Calculations on silver chloride (AgCl) [R3m] with r²SCAN yield a mean atomic volume of 26.8 Å³/atom. In experiments on AgCl (Fm-3m), the volume is 21.33 Å³/atom (diffraction).

With HSE, we obtain for CaCdFe₂Ge₄O₁₂ [C2] a magnetization M of 0.40 μ_B/atom.

Calculations on the (010) surface of YHOS [P2₁/m] (9.7 Å film) with optB86b-vdW yield an electron affinity χ of 2.31 eV.

Calculations on the (010) surface of Hf-Zr-In compound Hf₂ZrIn₃ [Cmmm] (19.7 Å film) with MACE-MPA-0 (machine-learned potential) yield a surface energy of 1.30 J m-2.

With r²SCAN, we obtain for tungsten molybdenum niobium carbide (WMoNbC₃) [Pm] a density of electronic states g(E) within roughly 0.4 eV on either side of the Fermi level of 0.442 states/eV per atom, a polycrystalline shear modulus in the Voigt-Reuss-Hill approximation of 203.0 GPa, a Hill Young's modulus E_H of 508.7 GPa, a Voigt-Reuss-Hill Poisson ratio ν_VRH of 0.253, a longitudinal sound velocity v_l (polycrystalline) of 7.641 km s⁻¹ and a v_t (polycrystal) of 4.394 km s⁻¹.

Calculations on a film with its surfaces parallel to the (010) planes of silver aluminum telluride (AgAlTe₂) (about 9 Å thick ({110} on the underlying cubic axes)) with r²SCAN yield a computed band-gap energy of 0.99 eV.

Calculations on a film with its surfaces parallel to the (100) planes of Mn-Co-Ni compound MnCo₄Ni₄ (about 11 Å thick (on the ordered crystal's own axes)) with HSEsol yield a work function of 3.97 eV.

With GGA-PBEsol, we obtain for Sn substituting for Ni in MgNi2O4 [Cmcm] (1 in 12) a density of electronic states g(E) within roughly 0.4 eV on either side of the Fermi level of 0.377 states/eV per atom, a spin polarization around the Fermi energy of 2.64 %, a total spin moment per cell of 8.354 Bohr magnetons and a max. atomic spin moment m_s of 0.894 Bohr magnetons.